rVV10 run on C12H12N2Te2 in P-1, at 6 GPa finished: calculated band gap = 0.85 eV
HSE06 run on Mg6SnO8 in Fm-3m finished: calculated band gap = 5.61 eV
PBEsol run on MgPdAu6 in I4/mmm, -1.6% biaxial strain in the (001) plane finished: calculated band gap = 0.00 eV
HSE06 run on AlO3Ti in R3m, rhombohedral finished: calculated band gap = 2.91 eV
DD-RSH-CAM run on Mg4S7SeZn4 in P3m1, trigonal, -3% biaxial strain in the (10-10) plane finished: calculated band gap = 3.76 eV
HSE06 run on lead hexafluorozirconate (PbZrF6) in Cmme, orthorhombic finished: calculated band gap = 6.61 eV
GW (G₀W₀@r²SCAN) run on LaOS in Cmce, orthorhombic, +3.6% shear strain between [100] and [001] finished: calculated band gap = 3.07 eV; vs lab value: LaOS (Cmce): optical gap 2.56 eV (the onset of absorption within the sulphur pairs, at an unstated temperature, by diffuse reflectance, on a powder)
r²SCAN+SOC run on Cu2La2O5 in Pbam, orthorhombic, +1.2% biaxial strain in the (001) plane finished: calculated band gap = 0.00 eV
DD-r²SCANH run on C16F8I2 in P21/c, monoclinic, at 8 GPa finished: calculated band gap = 3.28 eV
r2SCAN run on AsKLiRb in P21/m, monoclinic finished: calculated band gap = 1.19 eV
PBEsol run on BrCl14P3 in I4/m, tetragonal, -3% uniaxial strain along [110] finished: calculated band gap = 1.89 eV
HSE06 run on Br5CsNiRb in Imm2, orthorhombic, on the lattice of CsRbNiCl5 finished: calculated band gap = 0.96 eV
HSE06@PBE run on F6Mg2Sn in P-62m, hexagonal finished: calculated band gap = 5.19 eV
optB88-vdW run on C4H5BrN2O in P-1, triclinic finished: calculated band gap = 3.83 eV
HSE06+D3 run on Bi2Se3 in C2/m, at 3 GPa finished: calculated band gap = 0.60 eV; vs lab value: Bi2Se3 (trigonal layered, R-3m) at ambient pressure: band gap 0.2 eV (optical measurement)
r2SCAN run on Pb3SnTi2O9 in Pm finished: calculated band gap = 2.56 eV
MS0 run on C12H8N2O4 in P-1, triclinic, at 2 GPa finished: calculated band gap = 2.71 eV
HSE06 run on Nb3W5 in Im-3m, cubic finished: calculated band gap = 0.00 eV
HSE06 run on ordered Cs0.5K2.5Sb in P3m1, trigonal finished: calculated band gap = 0.80 eV
r²SCAN+D3(BJ)-ATM run on AlCuPt2 in Pmmm, orthorhombic finished: calculated band gap = 0.00 eV
HSE06@PBE run on ordered Hf0.5Zr0.5O2 in I41/a, tetragonal, +1% biaxial strain in the (001) plane, other dimensions held finished: calculated band gap = 6.13 eV
rev-vdW-DF2+SOC run on Pt2SSe5V in P3m1, trigonal finished: calculated band gap = 0.00 eV
HSE12 run on YbPdAs in P-62m (remark: 4f levels left out) finished: calculated band gap = 0.00 eV
r²SCAN+D3(BJ) run on hafnium disulfide (HfS2) in P63/mmc, hexagonal finished: calculated band gap = 0.42 eV; vs lab value: HfS2 (1T octahedral layered, P-3m1): band gap 1.96 eV
evGW0@PBEsol run on GaN6Sc5 in C2/m, monoclinic, +2% biaxial strain in the (001) plane finished: calculated band gap = 1.63 eV
B3PW91 run on HfSSe5Sn2 in P3m1, trigonal finished: calculated band gap = 1.65 eV
r2SCAN run on BiLu2O2 in I4/mmm, tetragonal, at 16 GPa finished: calculated band gap = 0.00 eV; vs lab value: BiLu2O2 (ThCr2Si2 type, I4/mmm) at ambient pressure: band gap 0 eV (a metal, no gap)
AM05 run on dicobalt nitride (Co2N) in Pnnm, orthorhombic finished: calculated band gap = 0.00 eV
MS-PBEl run on RhTi2 in I4/mmm, tetragonal, -3% uniaxial strain along [001] finished: calculated band gap = 0.00 eV; vs lab value: unstrained RhTi2 (phase not stated): band gap 0 eV (a metal, no gap)
r2SCAN run on B3MoV in Cmcm, orthorhombic finished: calculated band gap = 0.00 eV
mBEEF run on GeNiZr in Pnma, orthorhombic finished: calculated band gap = 0.00 eV
HSE06@PBE run on lead(II) oxide (PbO) in Cmce, orthorhombic, on the lattice of SnO finished: calculated band gap = 2.40 eV; vs lab value: unstrained PbO (tetragonal alpha-PbO (litharge), P4/nmm): band gap 1.8 eV (single crystal, reflectivity)